Calculated properties

Bi2TeO6 (#148) | HSE06@PBE | theoretical band gap: 4.05 eV
ZnCdSSe (#156) | PBE+D3(BJ) | lowest optical phonon at the zone centre (negative if imaginary): 41.39 cm⁻¹
Sn3Al2Cd3C2 (#187), at p = 3 GPa | DFT-LDA | theoretical band gap: 0.00 eV
Nb3TaZn2Ge4Sb2 (#107) | WC | volume: 18.2 Å³ per atom
zinc selenide (#129), -3% equibiaxial strain in (001) | r2SCAN+D3(BJ) | theoretical band gap: 2.34 eV [experiment: unstrained ZnSe (F-43m): band gap = 2.7 eV (bulk)]
1T-iridium ditelluride, under biaxial strain of +1.5% in the (11-20) plane, other dimensions fixed | rev-vdW-DF2 | theoretical band gap: 0.00 eV [experiment: unstrained IrTe2 (C2/m): band gap = 0 eV (a metal, no gap)]
Ca2Au3Sb3O8 (R32) | r2SCAN meta-GGA | theoretical band gap: 0.00 eV
Ge5Si9 (R3m) | RPBE | hole mass (harmonic mean over directions): 0.183 m_e